Calculated properties

SnSSe in P3m1, No. 156 by PBE+D3(BJ) => cell parameter a 3.747 Å, lattice parameter c 11.82 Å, mass density 5.305 g/cc, ⟨d_NN⟩ 2.638 Å, mean interlayer distance 5.912 Å
KN3 in C2/m by PBEsol (remark: doubtful) => cell parameter a 7.206 Å
InGaZnO4 in R3m, No. 160, substitutional fluorine on the oxygen site (next to 1 Ga and 3 Zn), with 3.57% fluorine by PBE => cell parameter a 3.368 Å, lattice parameter c 26.37 Å, doped-site bond distance d_avg, averaged over the 4 nearest neighbours 2.233 Å, relative change in volume per atom 1.260 %
zhangpeishanite (BaFCl) by PBE => cell parameter a 4.431 Å, lattice parameter c 7.328 Å; vs experimental value: a = 4.394, c = 7.225 Å (diffraction)
ordered W0.5Mo0.5Se2 in P-6m2, No. 187 by rev-vdW-DF2 => cell parameter a 3.302 Å, lattice parameter c 13.06 Å
ordered Hf0.5Zr0.5C in R-3m, No. 166, substitutional fluorine on the carbon site, with 25% fluorine by PBE => cell parameter a 3.321 Å, lattice parameter c 19.51 Å, doped-site bond distance d_avg, averaged over the 6 nearest neighbours 2.672 Å, relative change in volume per atom 21.29 %
TiTaSi4 in P21/m, No. 11, substitutional bismuth on the silicon site (site 2 of 4), with 6.25% bismuth by PBEsol => cell parameter a 7.163 Å, unit-cell edge length b 3.620 Å, lattice parameter c 7.154 Å, doped-site bond distance d_avg, averaged over the 6 nearest neighbours 2.780 Å, relative change in volume per atom 4.635 %
Ru2PtNi2Al5 in P4/mmm, No. 123 by r2SCAN => cell parameter a 3.012 Å, lattice parameter c 14.26 Å, mass density 8.339 g/cc, ⟨d_NN⟩ 2.525 Å, minimum nearest-neighbour distance 2.481 Å
PbSb2O6-type CaSb2O6 in P-31m, No. 162, substitutional nitrogen on the oxygen site, with 2.08% nitrogen by r2SCAN => cell parameter a 5.263 Å, lattice parameter c 5.034 Å, doped-site bond distance d_avg, averaged over the 2 nearest neighbours 2.068 Å, relative change in volume per atom 0.279 %
HfSeS in Cm by r²SCAN+D3(BJ) => cell parameter a 6.374 Å, unit-cell edge length b 11.04 Å, lattice parameter c 6.079 Å, mass density 6.743 g/cc, ⟨d_NN⟩ 2.571 Å, conventional unit-cell parameter β 90.72 °
BiSbTe3 in C2/m, No. 12 by PBE+D3(BJ) => cell parameter a 7.498 Å, unit-cell edge length b 4.329 Å, lattice parameter c 20.10 Å
ordered Ga0.5Al0.5As in Pmn21, No. 31 by PBE => cell parameter a 4.060 Å, unit-cell edge length b 7.019 Å, lattice parameter c 6.674 Å, mass density 4.305 g/cc, ⟨d_NN⟩ 2.484 Å, minimum nearest-neighbour distance 2.480 Å
Ge2BiAsTe5 in P3m1, No. 156, substitutional bromine on the tellurium site (next to 3 Bi), with 5% bromine by rev-vdW-DF2 => cell parameter a 4.244 Å, lattice parameter c 16.88 Å, doped-site bond distance d_avg, averaged over the 3 nearest neighbours 3.115 Å, relative change in volume per atom -0.282 %
ilmenite-type MnGeO3 by PBEsol => cell parameter a 5.021 Å, lattice parameter c 14.38 Å; vs experimental value: a = 5.013 Å (ilmenite, high-pressure phase)
Zr2W2C3 in R3m, No. 160, substitutional phosphorus on the carbon site (site 2 of 3), 1/12 substitution by r2SCAN => cell parameter a 3.217 Å, lattice parameter c 30.71 Å, doped-site bond distance d_avg, averaged over the 6 nearest neighbours 2.443 Å, relative change in volume per atom 3.319 %
PdTe2 in Pa-3, No. 205, substitutional iridium on the palladium site, 1/8 substitution by PBE => cell parameter a 6.668 Å, doped-site bond distance d_avg, averaged over the 6 nearest neighbours 2.686 Å, relative change in volume per atom -0.477 %
Ti4C3N in Pm-3m by PBEsol => cell parameter a 4.269 Å
ordered MoS1.5Se0.5 in P-6m2, No. 187, substitutional chlorine on the selenium site, 1/6 substitution by rev-vdW-DF2 => cell parameter a 3.188 Å, doped-site bond distance d_avg, averaged over the 3 nearest neighbours 2.480 Å, relative change in volume per atom -0.831 %
BaSrTiSnO6 in I-4, No. 82, substitutional nickel on the titanium site, 1/4 substitution by PBEsol => cell parameter a 5.641 Å, lattice parameter c 8.029 Å, doped-site bond distance d_avg, averaged over the 6 nearest neighbours 1.919 Å, relative change in volume per atom -1.148 %
PbF2 in Fm-3m, No. 225, substitutional chlorine on the fluorine site, 1/16 substitution by PBEsol => cell parameter a 5.981 Å, doped-site bond distance d_avg, averaged over the 4 nearest neighbours 2.737 Å, relative change in volume per atom 4.649 %
Ge2InSbTe5 in P3m1, No. 156, substitutional bismuth on the tellurium site (site 2 of 5), with 20% bismuth by rev-vdW-DF2 => cell parameter a 4.267 Å, lattice parameter c 16.97 Å, doped-site bond distance d_avg, averaged over the 3 nearest neighbours 2.796 Å, relative change in volume per atom -0.206 %
SnSi7C8 in Cm, P substituting for C (site 3 of 8), 1 in 16 by r2SCAN => cell parameter a 21.52 Å, unit-cell edge length b 3.174 Å, lattice parameter c 5.510 Å, doped-site bond distance d_avg, averaged over the 4 nearest neighbours 2.194 Å, relative change in volume per atom 3.689 %
NaO3Cl in P-1, Se substituting for Cl, 1 in 6 by PBEsol => cell parameter a 4.101 Å, unit-cell edge length b 5.459 Å, lattice parameter c 6.563 Å, doped-site bond distance d_avg, averaged over the 3 nearest neighbours 1.681 Å, relative change in volume per atom 1.662 %
SbFeO3 in R3m by PBEsol => cell parameter a 5.594 Å, lattice parameter c 7.020 Å